Simulation summary

Compound & Symmetry & System & Functional & Remark & Result & lab value \\
\hline
HfPtSi2 & Pmma & - & DFT-PBE & - & N(E) within ~0.2 eV of E_F 0.505 states/eV per atom & - \\
TaLuS2 & P-6m2 & - & TPSS & doubtful: it includes the strain energy of another functional's geometry & formation energy per atom -1.04 eV atom⁻¹ & - \\
Nb3AlN4 & P-6m2 & - & RPBE & doubtful: it includes the strain energy of another functional's geometry & formation energy per atom -1.03 eV atom⁻¹ & - \\
hcp Pb & - & - & DFT (LDA) & - & N(E) within ~0.2 eV of E_F 0.542 states/eV per atom & - \\
SrAg4CaO4 & C2 & - & MACE-MPA-0 (machine-learned potential) & - & formation energy per atom -1.27 eV atom⁻¹ & - \\
La3GeN3O2 & Fmm2 & - & MACE-MPA-0 (machine-learned potential) & - & lowest Γ-point phonon frequency excluding acoustic modes (imaginary reported as negative) -70.34 cm⁻¹ & - \\
KTiOTe & Pmm2 & - & DFT-r2SCAN & - & magnetization M 0.26 Bohr magnetons per atom & - \\
PrOI & P4/nmm & - & PET-OMat-S (machine-learned potential) & - & atomic volume 27.9 Å3/atom & volume 25.49 Å³/atom (diffraction) \\
ordered Mg0.4Zn0.6O & Cm & - & rigid-ion Morse (force field) & - & lowest Γ-point phonon frequency excluding acoustic modes (imaginary reported as negative) 115.7 cm⁻¹ & - \\
MoSTe & - & sheet, -1.5% biaxial strain in its plane & DFT-PBEsol & without LO-TO splitting & highest phonon wavenumber at q = 0 (without LO–TO splitting) 425 cm⁻¹ & - \\
PbSe & - & atomically thin sheet & DFT-PBEsol & doubtful & IP 4.76 eV & - \\
CeZr & R-3m & - & DFT-PBEsol & - & formation energy per atom 0.14 eV atom⁻¹ & - \\
MnVSb2 & P-3m1 & - & PET-OMat-S (machine-learned potential) & - & elastic constant C44 73.21 GPa; polycrystalline Poisson's ratio ν (Hill average) 0.286; polycrystalline longitudinal elastic wave velocity v_l 3.959 km/s; S-wave velocity of the polycrystalline material 2.166 km/s; elastic Debye temperature θ_D 262.6 K & - \\
Ge9Si5 & R3m & - & Tersoff (force field) & - & shear modulus (VRH average) 56.85 GPa; Young's modulus (Voigt–Reuss–Hill average) 138.9 GPa; elastic constant C11 166.5 GPa; elastic constant C12 45.74 GPa; elastic constant C13 37.30 GPa; elastic constant C33 174.3 GPa & - \\
GaLuO3 & R3 & constrained to the GaScO3 lattice & PET-MAD-S 1.6 (machine-learned potential) & - & shear modulus (VRH average) 74.22 GPa; Young's modulus (Voigt–Reuss–Hill average) 199.1 GPa; elastic constant C11 381.4 GPa; elastic constant C12 185.3 GPa; elastic constant C13 129.2 GPa; elastic constant C33 275.6 GPa & - \\
ZrSiO4 & C2 & at 4 GPa & DFT-PBEsol & - & effective mass of electrons 1.61 m0 & - \\
CdSn2GeO4 & Cm & at 3 GPa & rev-vdW-DF2 & - & lattice parameter a 4.803 Å; b-axis length 4.607 Å; unit-cell parameter c 11.02 Å; ρ_calc 6.702 g/cc; average distance from each atom to its closest neighbor 2.113 Å; smallest first-neighbour distance of cadmium 2.231 Å & - \\
PtPdGe2 & P2_1/m & - & DFT-PBEsol & - & lattice parameter a 5.732 Å; b-axis length 3.645 Å; unit-cell parameter c 6.133 Å; ρ_calc 11.58 g/cc; average distance from each atom to its closest neighbor 2.487 Å; conventional unit cell angle β 90.12 ° & - \\
MgMnO2 & P4/mmm & constrained to the MgFeO2 lattice & DFT (LDA) & - & N(E) within ~0.2 eV of E_F 0.319 states/eV per atom; average Fermi velocity 3.475 10⁵ m/s; near-E_F spin polarization -15.87 %; largest on-site spin moment 2.700 μ_B & - \\
cubic BAs & F-43m & - & DFT-PBEsol & - & one-third of the trace of the high-frequency dielectric tensor 9.875; orientationally averaged refractive index in the long-wavelength limit 3.143; birefringence Δn (n_e − n_o) 0.000 & refractive index 3.04 (zincblende, at 908 nm) \\
Li4SrTe2Br2 & P4/mmm & - & PW91 & - & direction-averaged hole mass m_h (harmonic mean) 1.280 m0 & - \\
MoSe2 & - & atomically thin sheet, constrained to the NbSe2 lattice & rev-vdW-DF2 & - & IP 5.50 eV & - \\
YFe2Si2 & I4/mmm & - & DFT-PBEsol & - & N(E) within ~0.2 eV of E_F 0.937 states/eV per atom & - \\
InSe & - & sheet & DFT-PBEsol & - & lowest Γ-point phonon frequency excluding acoustic modes (imaginary reported as negative) 36.54 cm⁻¹ & - \\
stannite-type Cu2ZnSnS4 & - & - & AM05 & doubtful: the gap is so narrow that the bands may be crossed or inverted & computed E_g (direct) 0.084 eV & - \\
Tl2TeCl6 & Fm-3m & - & DFT (LDA) & without LO-TO splitting & highest phonon wavenumber at q = 0 (without LO–TO splitting) 311 cm⁻¹ & - \\
51R-SiC & - & - & MEAM (force field) & - & atomic volume 10.4 Å3/atom & volume 10.34 Å³/atom (51-layer polytype, diffraction) \\
Ga2AlP2As & P3m1 & - & DFT-PBE & - & direction-averaged hole mass m_h (harmonic mean) 0.178 m0; shear modulus (VRH average) 46.49 GPa; Young's modulus (Voigt–Reuss–Hill average) 115.2 GPa; elastic constant C11 143.7 GPa; elastic constant C12 42.69 GPa & - \\
K2SnGeCl6 & Pm & - & DFT-PBEsol & - & effective mass of electrons 1.33 m0 & - \\
La3ScGe3 & P-6m2 & - & DFT-PBE & - & computed bandgap 0.00 eV & - \\
fcc La & Fm-3m & - & revTPSS & - & incompressibility 27 GPa & bulk modulus 24.8 GPa (fcc) \\
AsGaB2N4 & Pm & - & SCAN & - & computed bandgap 0.00 eV & - \\